DFT results

* dichromium nitride (P-31m): r²SCANh volume per atom 10.9 A^3/atom; vs observed: volume = 9.97 Å³/atom (diffraction)
* SmBiW2O9 (Pnma): optB88-vdW volume per atom 14.3 A^3/atom; vs observed: volume = 14.09 Å³/atom (293 K, diffraction)
* zircon (ZrSiO4): PBEsol, at 300 K with vibrations, on the crystal relaxed again in that volume per atom 11.0 A^3/atom; vs observed: volume = 10.93 Å³/atom (diffraction)
* LiGaSe2 (Pna21): MS2 volume per atom 23.3 A^3/atom; vs observed: volume = 22.98 Å³/atom (diffraction)